compound  symmetry  system  method  remark  result  experimental value
CrIn2Te4  #164  -  r²SCAN+rVV10  the magnetic order is undecided  magnetization M 0.6 μ_B/atom  -
Ga2SnTe  I-42d  (110) surface  r2SCAN  on (110), next to Ga and Sn  r²SCAN barrier height Eb for dissociative chemisorption of gaseous H2 0.76 eV; adsorption energy ΔE_ads of H2 dissociated into neighboring fragments, calculated with r2SCAN -0.38 eV; ETS for H2 dissociation in r2SCAN 0.76 eV  -
G-phase Ge7Ni16Ti6  -  (331) face, spin polarization neglected  LDA  -  γ_surf 2.3 J m⁻²  -
AgIn3Mg6  #11  (31-1) face  RPBE  on (31−1), nearest to Mg  RPBE energy barrier for dissociative chemisorption of H2(g) 1.03 eV; ETS for H2 dissociation in RPBE 1.03 eV; RPBE dissociative adsorption energy of H2 (adjacent fragments) -0.04 eV  -
BiBrSe2Sn  #12  (203) face  r²SCAN+rVV10  -  γ_surf 0.3 J m⁻²  -
Ag3AsS4  Pmn21  -  r²SCAN+rVV10  -  mean atomic volume 22 Å3/atom  volume 22.33 Å³/atom (diffraction)
Ba4I3In  #221  (110) face  r²SCAN+rVV10  -  E_vac − EF 2.1 eV  -
SrZn2As2  P-3m1  -  r²SCAN+rVV10  -  electron band mass 0.17 m₀  -
Al2FeLi3O6  #12  -  r2SCAN  -  calculated energy band gap 1.8 eV  -
Al5Pd2  #15  -  r2SCAN  -  magnetization M 0.0 μ_B/atom  -
RbAgHfTe3  P21/m  (100) surface  r²SCAN+rVV10  -  γ_surf 0.4 J m⁻²  -
La5Te7  #2  (12-1) face  r²SCAN+rVV10  -  γ_surf 0.5 J m⁻²  -
BiAsO4  I41/a  -  PBE0  -  calculated lowest direct bandgap 5.30 eV; density 7.64 g/cm³; energy above the convex hull of competing phases 14 meV per atom  density 7.64 g/cm³ (tetrarooseveltite, scheelite type, from X-ray cell)
2H-CdI2  -  -  r²SCAN+rVV10  -  density 5.62 g/cm³; energy above the convex hull of competing phases -80 meV per atom; E_coh 2.09 eV atom⁻¹  density 5.67 g/cm³ (α (C6)), cohesive energy 126 kcal/mol (CdI2 type)
Al2O7Si2  #15  -  r2SCAN  -  density 3.19 g/cm³; energy above the convex hull of competing phases 8 meV per atom; E_coh 6.46 eV atom⁻¹  Al2O7Si2 (metakaolinite): density 2.6 g/cm³ (298 K)
GeN4SiZn2  #4  -  HSE06  -  calculated lowest direct bandgap 4.18 eV; calculated Eg (with SOC) 4.18 eV  -
Al8Si  #139  -  r2SCAN  -  bulk elastic modulus 93 GPa  -
Mn7Mo8O48SnSr16  #2  -  r²SCAN+U  -  ΔEf -2.6 eV atom⁻¹  -
Hf3Rh4Si4  #71  -  r2SCAN  -  density 10.43 g/cm³; energy above the convex hull of competing phases 26 meV per atom; E_coh 6.47 eV atom⁻¹; density of states at the Fermi level 0.45 per eV per atom  -
Hf15O32Si  #1  -  a learned potential, on slabs that it relaxed and DFT didn't  -  area-weighted surface energy of the Wulff shape (MLIP-relaxed slabs, no DFT relaxation) 1.55 J m⁻²; relative area of the predominant {hkl} family on the equilibrium crystal shape (ECS), from MLIP-optimized slabs without DFT reoptimization 22 %; Wulff shape flatness (MLIP-relaxed slabs, no DFT relaxation) 1.1; elongation of the Wulff polyhedron based on surface slabs relaxed by a machine-learned force field instead of DFT 1; equilibrium morphology sphericity (slabs optimised by ML potential, not by DFT) 0.908  -
K2O7Se2  #15  (100) face  r²SCAN+rVV10  -  γ_surf 0.2 J m⁻²  -
AuLi18O36Ta17  #156  -  r2SCAN  -  bulk elastic modulus 162 GPa  -
AsSbSe3  #62  -  r²SCAN+D3  -  interlayer slip barrier per unit area 8.47 meV/Å^2; barrier height for layer gliding (at the higher-barrier gap where there are two) 8.47 meV/Å^2  -
SrAg3As2  R-3m  -  r2SCAN  -  magnetization M 0.0 μ_B/atom  -
Ag2In2S3Se  #5  (20-1) face  r²SCAN+rVV10  -  γ_surf 0.5 J m⁻²  -
ordered Hg0.5Cd0.5Te  #115  -  PBEsol  -  magnetization M 0.0 μ_B/atom  -
β-Li2TiO3  C2/c  -  HSE06  -  calculated lowest direct bandgap 4.96 eV  -
Li16Fe8AlB7O32  C2  -  HSE06  -  density 3.18 g/cm³; energy above the convex hull of competing phases 42 meV per atom  -
Fe5Ni3  #65  -  r2SCAN  -  largest atomic magnetic moment 3.01 μ_B; volume magnetization μ0M 2.10 T; magnitude of the spin polarization at the Fermi level 58 %; min(E_non-FM) − EFM 139 meV per magnetic atom  Fe0.625Ni0.375 (alloy): saturation moment per atom 1.914 μB (2 K, mean moment, mainly fcc)
MnSiO3  C2/c  -  r²SCAN+U, with faces that a learned potential relaxed and DFT didn't  -  5 nm particle formation energy from slabs optimized with a machine learning potential rather than DFT -2.601 eV atom⁻¹  -
Ga6LaPd  #123  -  r2SCAN  -  ΔEf -0.6 eV atom⁻¹  -
Be3Cd4FeP16Sn8  #82  -  r2SCAN  -  calculated energy band gap 0.6 eV  -